RhPt5Sn2 (I4mm, no. 107) was studied in r²SCAN, where its theoretical band gap equals 0.00 eV.

Within HSE, NaBaLaCl6 (P3, no. 143) is found to have a theoretical band gap of 6.12 eV.

KYS2 (R-3m, no. 166) was studied in HSE, where its theoretical band gap equals 3.32 eV. Experimentally, KYS2 (R-3m) has a band gap of 4.01 eV (doped, band edge in photoluminescence excitation).

Os2AlB2 (I4/mmm) was studied in GGA-PBE, where its theoretical band gap equals 0.00 eV.

Al4CO4 (Cmc2_1, no. 36) was studied in HSE, where its theoretical band gap equals 5.18 eV.

Within DD-r2SCANH with spin-orbit coupling, BiICl2 (C2/m, no. 12) is found to have a theoretical band gap of 2.87 eV.

HgCd2Cl6 (P-1, no. 2) was studied in HSE, where its theoretical band gap equals 4.07 eV.

Within HSE, Re3Se4Cl (P-1, no. 2) is found to have a theoretical band gap of 1.71 eV. When it is measured, the optical gap is 1.48 eV (indirect, exfoliated multilayer flakes).

alpha-Al2O3 (R-3c) was studied in r²SCAN, where its theoretical band gap equals 7.14 eV. When it is measured, the band gap is 8.8 eV (α (sapphire)).

CaLuPt (I4/mmm, no. 139) was studied in r²SCAN, where its theoretical band gap equals 0.00 eV.

ThOSe (P4/nmm, no. 129) was studied in r2SCAN+rVV10, where its theoretical band gap equals 1.18 eV. In experiments on it, the band gap is 1.65 eV (single crystal, single-crystal optical absorption).

Ga2SbP (I-42d, no. 122) was studied in HSE, where its theoretical band gap equals 1.62 eV.

Ca2RuH6 (Fm-3m, no. 225) was studied in HSE, where its theoretical band gap equals 3.91 eV.

Ag3Al3(PO4)4 (P-1, no. 2) was studied in r²SCAN, where its theoretical band gap equals 2.51 eV.

Within r²SCAN, Tl2BaCr2O8 (R-3m) is found to have a theoretical band gap of 2.73 eV.

Within HSE, Be4GaAsTe4 (R3m, no. 160) is found to have a theoretical band gap of 1.42 eV.

BiBO3 (P21/c) was studied in r²SCAN, where its theoretical band gap equals 3.47 eV.

Within an optimally tuned hybrid with spin-orbit coupling, ZrS2Cl2 (P-1) is found to have a theoretical band gap of 2.99 eV.

SmNiBC (P4/nmm) was studied in r²SCAN (remark: 4f levels left out), where its theoretical band gap equals 0.00 eV.

Ni6InTe2 (I4mm) was studied in r2SCAN+rVV10, where its theoretical band gap equals 0.00 eV.

Within r2SCAN+U, Mn2SbO6 (Cm, no. 8) is found to have a theoretical band gap of 1.02 eV.

Li2CdCl4 (Imma, no. 74) was studied in HSE, where its theoretical band gap equals 5.17 eV.

BAs (P63mc) was studied in r²SCAN, where its theoretical band gap equals 1.46 eV. In the lab, BAs (zincblende, F-43m) shows a band gap of 1.82 eV.

AgNO3 (R-3c, no. 167) was studied in HSE, where its theoretical band gap equals 3.37 eV.